Computed values

At the HSE06 level, Si1 Sn1 [P6$_{3}$/mmc] shows a computed smallest valence-to-conduction band gap at the same k-point of 0.879 eV. Measurements on BeSe (zincblende, F-43m) find a smallest direct gap of 5.5 eV (direct gap at zone centre). According to HSE06, BeSe [P63/mmc] has a computed smallest valence-to-conduction band gap at the same k-point of 3.296 eV. At the SCAN level, Mg1 O6 Sn5 [P4mm] (biaxially strained by +2.25% in the (001) plane, cell otherwise fixed) shows a computed smallest valence-to-conduction band gap at the same k-point of 1.691 eV. Experiment gives CdF2 (Fm-3m) a smallest direct gap of 8.4 eV. According to r²SCAN, fluorite CdF2 [Fm-3m] has a computed smallest valence-to-conduction band gap at the same k-point of 4.251 eV. According to HSE06@PBE, HfZrGe2O8 [C2/m] (+0.5% uniaxial strain along [010]) has a computed smallest valence-to-conduction band gap at the same k-point of 3.118 eV. According to GW (G0W0@PBEsol), caesium hexafluorobromate [R$\bar{3}$] has a computed smallest valence-to-conduction band gap at the same k-point of 7.084 eV. According to GGA-PBEsol, BaCaTiO4 [I4mm] (+0.8% biaxial strain in the (100) plane) has a computed smallest valence-to-conduction band gap at the same k-point of 2.010 eV. At the SCAN level, GeSi5N8 [I-4] (+0.8% biaxial strain in the (001) plane) shows a computed smallest valence-to-conduction band gap at the same k-point of 4.262 eV. According to rSCAN, Al2 Ga1 N4 Y1 [P3m1] has a computed smallest valence-to-conduction band gap at the same k-point of 3.045 eV. At the GGA-PBE level, strontiofluorite (strontium fluoride) (biaxial ε$_{∥}$ = +1%, (001) plane) shows a computed smallest valence-to-conduction band gap at the same k-point of 6.815 eV. According to HSE06, lanthanum yttrium oxide [P3m1] (in the unit cell of LaScO$_{3}$) has a computed smallest valence-to-conduction band gap at the same k-point of 6.082 eV. At the GGA-PBE level, PTO [Pm$\bar{3}$m] (in the unit cell of PbSnO$_{3}$) shows a computed smallest valence-to-conduction band gap at the same k-point of 1.722 eV. At the HSE06@PBE level, F6 K1 Mg2 Rb1 [P4/mmm] (biaxially strained by -2.4% in the (001) plane, cell otherwise fixed) shows a computed smallest valence-to-conduction band gap at the same k-point of 10.16 eV. According to GW (G0W0@PBE), Al4 P1 Sb3 [P$\bar{4}$3m] (uniaxial strain ∥ [111]: +3%, transverse dimensions constant) has a computed smallest valence-to-conduction band gap at the same k-point of 1.352 eV. At the HSE06 level, O6 Sn1 Sr2 Ti1 [P4/mmm] shows a computed smallest valence-to-conduction band gap at the same k-point of 3.711 eV. At the LDA level, tetragonal SZO shows a computed smallest valence-to-conduction band gap at the same k-point of 3.624 eV. At the HSE03 level, Br1 Cl1 Cs2 I4 Sn1 [I4mm] (biaxial ε$_{∥}$ = +3%, (001) plane) shows a computed smallest valence-to-conduction band gap at the same k-point of 1.367 eV. At the r²SCANh level, GeSc2Se2Te2 [Imm2] shows a computed smallest valence-to-conduction band gap at the same k-point of 0.996 eV. Measurements on MgTe (F-43m) find a band gap of 3.5 eV (quoted in the Experimental column of Table 1). According to GGA-PBEsol, zincblende magnesium telluride has a computed smallest valence-to-conduction band gap at the same k-point of 2.493 eV. Experiment gives Cd0.8Zn0.2Te (alloy, F-43m) an optical gap of 1.57 eV (300 K, transmission cut-on energy, optical transmission). According to HSE06@PBE, Cd4 Te5 Zn1 [Cm] (biaxial ε$_{∥}$ = -1.5%, (001) plane) has a computed smallest valence-to-conduction band gap at the same k-point of 1.575 eV. At the HSE06@PBE level, Cd1 Te4 Zn3 [Pm] shows a computed smallest valence-to-conduction band gap at the same k-point of 1.890 eV. According to rev-vdW-DF2, Bi2 Ge1 I2 Sb2 [R$\bar{3}$m] has a computed smallest valence-to-conduction band gap at the same k-point of 0.310 eV. In the lab, unstrained PbCl2 (orthorhombic, Pnma) shows a band gap of 4.86 eV (5 K, from n=1 and n=2 excitons, assumed hydrogenic, exciton series). At the HSE06 level, lead(II) chloride [Fm$\bar{3}$m] (-3% [110] uniaxial strain) shows a computed smallest valence-to-conduction band gap at the same k-point of 5.198 eV. At the PBE0@PBE level, In2SeS [R3m] shows a computed smallest valence-to-conduction band gap at the same k-point of 1.746 eV.